{"compound": "Tl2Hg3Te4", "space_group": "C2/c", "experiment": "optical gap 0.9 eV (at an unstated temperature)", "method": "r²SCAN+rVV10", "computed bandgap [eV]": 0.9}
{"compound": "orthorhombic CuBe2", "space_group": "Fddd, No. 70", "method": "DFT-r2SCAN", "enthalpy of formation [eV/atom]": 0.0}
{"compound": "CuGa3P2Se2", "space_group": "P-4m2", "system": "temperature: 600, carriers: holes, doping: 19", "method": "AMSET, without screening, in r²SCAN with spin-orbit coupling", "p-type carrier mobility at 600 K computed with AMSET [cm²/(V s)]": 19, "Seebeck coefficient calculated with AMSET at 600 K and a hole concentration of 10¹⁹ cm⁻³ [uV/K]": 484, "AMSET-calculated p-type power factor maximized over carrier concentration at 600 K [μW/(cm K²)]": 26.2}
{"compound": "Zr5AlPb2", "space_group": "I4/mcm", "system": "(321) surface", "method": "DFT-r2SCAN", "WF [eV]": 3.8}
{"compound": "Sc3Mg13", "space_group": "Amm2", "method": "DFT-r2SCAN", "volume per atom [A^3/atom]": 23}
{"compound": "GeSb3Te6", "space_group": "R3", "method": "rev-vdW-DF2", "enthalpy of formation [eV/atom]": 0.0}
{"compound": "monoclinic Ba2ZnSi2O7", "space_group": "C2/c, No. 15", "method": "DFT-r2SCAN", "B_0 [GPa]": 85}
{"compound": "3C-SiC (100)", "space_group": "F-43m, No. 216", "experiment": "SiC (hexagonal, P63mc): mean surface energy 3 J/m²", "method": "r²SCAN+rVV10", "remark": "may be polar", "surface energy γ [J/m^2]": 3.8}
{"compound": "Mg2W3O8", "space_group": "P63mc", "method": "r²SCAN+U", "computed minimum direct energy gap [eV]": 2.80}
{"compound": "orthorhombic La2InN", "space_group": "Cmcm, No. 63", "system": "temperature: 300, mass of: N, mass: 127.6", "method": "Boltzmann equation in the hybrid HSE06, with N's mass set to 127.6", "mean relative phonon linewidth at 300 K (BTE, HSE06, one element's mass changed) [%]": 2.68, "proportion of lattice thermal conductivity due to interband phonon tunnelling at 300 K (Boltzmann transport, HSE06, modified mass for one element) [%]": 6.45, "relative contribution of four-phonon processes to the scattering of heat-carrying modes at 300 K, from the HSE06 Boltzmann transport equation with the atomic mass of one element modified [%]": 12.9, "phonon mean free path at 50% cumulative lattice thermal conductivity at 300 K (BTE, HSE06, one element's mass changed) [nm]": 11.0}
{"compound": "tetragonal Hf4Os5Al", "space_group": "P4/mmm, No. 123", "method": "DFT-r2SCAN", "crystal density [g/cm³]": 17.14, "formation energy ΔE_cp relative to the most competing phases [meV/atom]": 9, "cohesive energy (E_coh) [eV/atom]": 7.67, "Fermi-level density of states [per eV per atom]": 0.18}
{"compound": "monoclinic perovskite BiScO3", "method": "DFT-r2SCAN", "crystal density [g/cm³]": 7.28, "formation energy ΔE_cp relative to the most competing phases [meV/atom]": 25, "cohesive energy (E_coh) [eV/atom]": 5.51}
{"compound": "orthorhombic CaLaGe3", "space_group": "Cmcm, No. 63", "method": "DFT-r2SCAN", "photon-energy span of the hyperbolic band [eV]": 0.00, "chroma": 2, "CIE L*": 72.4, "a*": 2, "colour coordinate b*": -1, "plasma energy (minimum over polarisation directions) [eV]": 2.18}
{"compound": "Ho6WO12", "space_group": "R-3", "method": "DFT-r2SCAN", "r2SCAN phonon thermal conductivity in the a direction at 300 K from Boltzmann transport theory [W/m-K]": 3.78, "κ_L along b at 300 K (r2SCAN, phonon BTE) [W/m-K]": 3.78, "c-axis lattice thermal conductivity at 300 K from the Boltzmann transport equation with r2SCAN [W/m-K]": 4.90, "MFP below which phonons contribute 50% of κ_lat at 300 K (r²SCAN, BTE) [nm]": 46.4, "directionally averaged lattice thermal conductivity κ_l at 300 K for a monoisotopic composition (Peierls–Boltzmann equation, r2SCAN) [W/m-K]": 4.16, "four-phonon scattering fraction for heat-carrying modes at 300 K from the Boltzmann transport equation with r2SCAN [%]": 11.4}
{"compound": "cubic PdCu7", "space_group": "Fm-3m, No. 225", "method": "DFT-r2SCAN", "shear modulus G [GPa]": 61, "Young's modulus of elasticity [GPa]": 163}
{"compound": "Ca3V2O8", "space_group": "Cmce", "experiment": "Ca3V2O8 (R3c): formation enthalpy -3.0156 eV/atom (298 K)", "method": "r²SCAN0", "enthalpy of formation [eV/atom]": -3.1}
{"compound": "Zr5Ge2Bi2", "space_group": "Cmce", "method": "G0W0@r²SCAN", "G0W0 electron lifetime at 2 eV [fs]": 5.7, "inelastic mean free path of electrons at 2 eV from one-shot GW [nm]": 1.46, "inelastic mean free path of electrons at 5 eV from one-shot GW [nm]": 0.4, "G0W0 hole lifetime at 2 eV [fs]": 7.1, "G0W0 hole inelastic mean free path at 2 eV [nm]": 1.3}
{"compound": "orthorhombic Cd2SnSiN4 (230)", "space_group": "Pmn21, No. 31", "method": "DFT-r2SCAN", "surface energy γ [J/m^2]": 1.4}
{"compound": "tetragonal Li2SrGeTe4", "space_group": "I-42m, No. 121", "method": "DFT-HSE06", "computed bandgap [eV]": 0.7}
{"compound": "tetragonal Ta2Cr (001)", "space_group": "I4/mmm, No. 139", "method": "r²SCAN+rVV10", "surface energy γ [J/m^2]": 3.0}
{"compound": "YZr5O12", "space_group": "P1", "method": "derived from Berry phases for the Born charges (r²SCAN)", "largest principal value of Z*(Zr) [e]": 6.22}
{"compound": "orthorhombic RbSr2BiO5", "space_group": "Immm, No. 71", "method": "DFT-r2SCAN", "magnetic moment per atom [μB/atom]": 0.0}
{"compound": "triclinic TiTa2O6", "space_group": "P-1, No. 2", "system": "non-spin-polarized", "method": "DFT-r2SCAN", "volume per atom [A^3/atom]": 11}
{"compound": "orthorhombic Zr2CuGe4", "space_group": "Cmcm, No. 63", "method": "r²SCAN+rVV10", "magnetic moment per atom [μB/atom]": 0.0}
{"compound": "cubic Ho4GaS3", "space_group": "Pm-3m, No. 221", "method": "DFT-r2SCAN", "B_0 [GPa]": 91}
{"compound": "monoclinic Mn2Sn3O8", "space_group": "C2/m, No. 12", "method": "r²SCAN+U", "enthalpy of formation [eV/atom]": -1.9}
{"compound": "orthorhombic LaTc2Si2", "space_group": "Imma, No. 74", "method": "DFT-r2SCAN", "crystal density [g/cm³]": 7.08, "formation energy ΔE_cp relative to the most competing phases [meV/atom]": 2, "cohesive energy (E_coh) [eV/atom]": 5.80, "Fermi-level density of states [per eV per atom]": 0.40}
{"compound": "orthorhombic Sr5Sn2P6", "space_group": "Pbam, No. 55", "method": "r²SCAN+rVV10", "enthalpy of formation [eV/atom]": -1.1}
{"compound": "rhombohedral ScInSe2", "space_group": "R-3m, No. 166", "method": "DD-r²SCANH with spin-orbit coupling", "computed bandgap [eV]": 0.7}
{"compound": "Mg2CdTe3", "space_group": "Cc", "method": "Boltzmann equation in r²SCAN+rVV10", "ratio of κ_L in the most conductive direction to that in the least conductive at 300 K (Boltzmann transport, r²SCAN)": 1.13, "worst-direction phonon thermal conductivity k_ph at 300 K (Boltzmann transport, r2SCAN) [W/m-K]": 4.28, "mean fractional phonon linewidth at T = 300 K from r²SCAN Boltzmann transport calculations [%]": 1.22, "average lattice thermal conductivity at 300 K (r2SCAN+rVV10) [W/m-K]": 4.48}
{"compound": "orthorhombic Gd3AlO6", "space_group": "Cmc21, No. 36", "method": "r²SCAN, with HSE06's ε∞", "total (electronic + ionic) dielectric constant": 14}
{"compound": "rhombohedral Bi2GeTe4 (0001)", "space_group": "R-3m, No. 166", "method": "r²SCAN+rVV10", "ionization potential (IP) [eV]": 5.4}